[PBEsol+U] ordered Mg0.25Zn0.75O (space group P3m1), (11-20)-plane biaxial strain: +2.4%: computed band gap = 1.5 eV [expt.: Mg0.25Zn0.75O (alloy, P63mc): band gap 3.83 eV (film, optical absorption)]
[DFT-LDA] hafnia (space group P4_2/nmc), ε_biax = +2.25% in the (001) plane, all other strains zero: energy relative to the unstrained cell = 21.06 meV/atom, mean in-plane stress, positive in tension = 14.09 GPa
[CHGNet 0.3.0 (machine-learned potential)] rhombohedral lanthanum orthoferrite, (0001)-plane biaxial strain: -4.5%: volume = 12 Å³ per atom [expt.: unstrained LaFeO3 (Pnma): volume 12.11 Å³/atom (diffraction)]
[PET-MAD-S 1.6 (machine-learned potential)] ordered HfSi0.875Ge0.125 (space group C2/m) (remark: doubtful: it relaxed to a cell whose proportions differ from the given one's by over 8%): volume = 18 Å³ per atom